Calculated properties

Calculations on AgBa2 (space group P-3m1, No. 164) with r²SCAN yield a lattice parameter a of 4.829 Å and a c lattice constant of 7.810 Å.

With r²SCAN, we obtain for RhPd4 (space group C2/m) a lattice parameter a of 4.767 Å, a b-axis length of 2.752 Å, a c lattice constant of 11.29 Å, a D_calc of 11.97 g/cm3, an average nearest-neighbor distance of 2.722 Å and a mean Rh–neighbor distance (12 nearest neighbors) of 2.727 Å.

Calculations on the point defect Cu_Si in GaIr2Sr2Si (space group P4mm, No. 99) (substituted fraction x = 1/4) with r²SCAN yield a lattice parameter a of 4.278 Å, a c lattice constant of 7.679 Å, an average distance from the dopant site to its 4 nearest neighbors of 2.585 Å and a relative change in mean atomic volume of 0.849 %.

Calculations on B substituting for N (next to 1 Hf and 5 Zr) in Hf3Zr2N5 (space group I4/mmm) (1 in 25) with r²SCAN yield a lattice parameter a of 3.224 Å, a c lattice constant of 22.84 Å, an average distance from the dopant site to its 6 nearest neighbors of 2.280 Å and a relative change in mean atomic volume of 0.806 %.

Calculations on the point defect Fe_Ir in SnRhIrHf (space group I-4m2, No. 119) (20% Fe doping) with r²SCAN yield a lattice parameter a of 4.234 Å, a c lattice constant of 7.405 Å, an average distance from the dopant site to its 12 nearest neighbors of 2.844 Å and a relative change in mean atomic volume of -1.155 %.

With r²SCAN, we obtain for the point defect Bi_Hg in Hg2CdMgSe4 (space group I-42m, No. 121) (25% Bi doping) a lattice parameter a of 6.267 Å, a c lattice constant of 12.17 Å, an average distance from the dopant site to its 4 nearest neighbors of 2.852 Å and a relative change in mean atomic volume of 4.827 %.

With HSE06+D3, we obtain for Cl substituting for Se (3-fold site) in As2SSe2 (space group C2/m) (1 in 12) (remark: doubtful: two programs disagree under rVV10) a lattice parameter a of 14.16 Å.

With GGA-PBEsol, we obtain for MnCsCl3 (space group R3m, No. 160) a lattice parameter a of 7.182 Å and a c lattice constant of 26.73 Å. Experimentally, it has a = 7.29, c = 27.48 Å (diffraction).